Formula & Space group & System & Functional & Result & experiment \\
\hline
BeWN2 & P63mc & - & r²SCAN & density ρ 10.35 g/cm3; ΔE vs. competing phases -92 meV atom⁻¹; atomisation energy per atom 6.25 eV per atom & - \\
Y$_6$IrO$_{12}$ & #148 & - & HSE06 & calculated smallest direct gap 2.21 eV & - \\
Cu$_7$V$_{12}$O$_{33}$ & #2 & - & r2SCAN+U & calculated VBM–CBM gap 0.4 eV & - \\
Mg$_8$SbP$_3$N$_{12}$ & #8 & atoms: as cut & DD-RSH-CAM & calculated fundamental gap at the DD-RSH-CAM level 4.83 eV & - \\
Ge$_9$Sb$_2$ & #51 & - & r²SCAN & compression modulus 50 GPa & - \\
YCu$_2$ScTe$_2$Se$_2$ & #160 & - & HSE06 & calculated VBM–CBM gap 1.4 eV & - \\
NiO$_2$ & #141 & - & r2SCAN+U & density ρ 4.98 g/cm3; ΔE vs. competing phases 380 meV atom⁻¹; Fermi-level density of states 0.52 per eV per atom & - \\
Ca$_7$Cu$_{16}$NiO$_{32}$ & #5 & - & r2SCAN+U & volume 11 A^3/atom & - \\
tetragonal ZrOS & #129 & - & HSE06 & volume 14 A^3/atom & ZrOS (P213): volume 15.40 Å³/atom (diffraction) \\
HPO$_3$ & #4 & - & r2SCAN+U+rVV10 & magnetic moment per atom 0.0 μB/atom & - \\
Mg7Zn8Os(CO3)16 & R-3 & - & r²SCAN & density ρ 4.11 g/cm3; ΔE vs. competing phases 33 meV atom⁻¹; atomisation energy per atom 5.42 eV per atom & - \\
Sc$_2$ZrO$_5$ & #15 & - & HSE06 & calculated smallest direct gap 5.64 eV & - \\
Sc$_6$Nb$_2$C$_7$ & #5 & - & r²SCAN & volume 13 A^3/atom & - \\
SnNb$_2$S$_4$ & #166 & - & r2SCAN+rVV10 & density ρ 5.10 g/cm3; ΔE vs. competing phases 37 meV atom⁻¹; atomisation energy per atom 5.29 eV per atom; Fermi-level density of states 0.58 per eV per atom & - \\
Ti2W3N6 & P6322 & - & r²SCAN & E$_{form}$ -1.1 eV per atom & - \\
TiTaAl2 & Pmmn & (011) surface & r²SCAN & work function 3.6 eV & - \\
CsAgSiTe$_3$ & #63 & - & r2SCAN+rVV10 & density ρ 4.77 g/cm3; atomisation energy per atom 3.16 eV per atom & - \\
Mo6Os7Ir2N3 & Pmm2 & - & r²SCAN & magnetic moment per atom 0.0 μB/atom & - \\
Lu3YO6 & R3 & - & HSE06 & calculated smallest direct gap 5.97 eV & - \\
Cu$_4$MgBeSi$_2$Te$_8$ & #81 & - & r2SCAN+rVV10 & E$_{form}$ -0.2 eV per atom & - \\
Zn$_3$BeSe$_4$ & #215 & - & r²SCAN & density ρ 5.09 g/cm3; ΔE vs. competing phases 17 meV atom⁻¹; atomisation energy per atom 3.15 eV per atom & - \\
Ga6SnO10F2 & C2/m & - & rev-vdW-DF2 & density ρ 5.56 g/cm3; ΔE vs. competing phases 29 meV atom⁻¹ & - \\
Sc2TaCO2 & P63/mmc & (10-12) surface & r²SCAN & E$_{surf}$ 0.8 J/m^2 & - \\
Ba$_5$Si$_4$O$_8$Cl$_{10}$ & #164 & - & r²SCAN & volume 25 A^3/atom & - \\